Simulation summary

DFT (r2SCAN) predicts that Mg6Ga3Si2Ge [C2, No. 5] (remark: without LO-TO splitting) has an ω_max(Γ) of 339 1/cm. DFT (r2SCAN) gives In3AlP3As [R3m, No. 160] a crystal density of 4.474 g/cm3, an average distance from each atom to its closest neighbor of 2.497 Å, an a-axis length of 4.132 Å, a c-axis lattice parameter of 40.61 Å and a mean bond length between the Al site and its 4 nearest neighbours of 2.449 Å. hybrid DFT (HSE06) gives Sc4Ga3N7 [R3m, No. 160] (in the Sc4In3N7 lattice) a calculated Eg of 1.8 eV. OFR2 predicts that CuCd2GaTe4 [I-4] has a hole eff. mass (directional harmonic avg.) of 0.154 m0. N12 predicts that PbV2O6 [C222, No. 21] has a formation enthalpy of -2.0 eV per atom. As measured, PbV2O6 (Pnma) has a formation enthalpy of -1842 kJ/mol (room-temperature solution calorimetry). hybrid DFT (HSE06) predicts that Cs2KAlCl6 [Fm-3m, No. 225] has a calculated direct band gap of 6.105 eV. DFT (r2SCAN) predicts that Cs2NaCdF6 [Fm-3m, No. 225] (+2.4% (001) biaxial strain) has a min. optical phonon freq. at Γ (imag. as negative) of 67.23 1/cm. r²SCAN+D4 gives CsRbTl2Hg2S4 [P2, No. 3] an average volume per atom of 34 Å3/atom.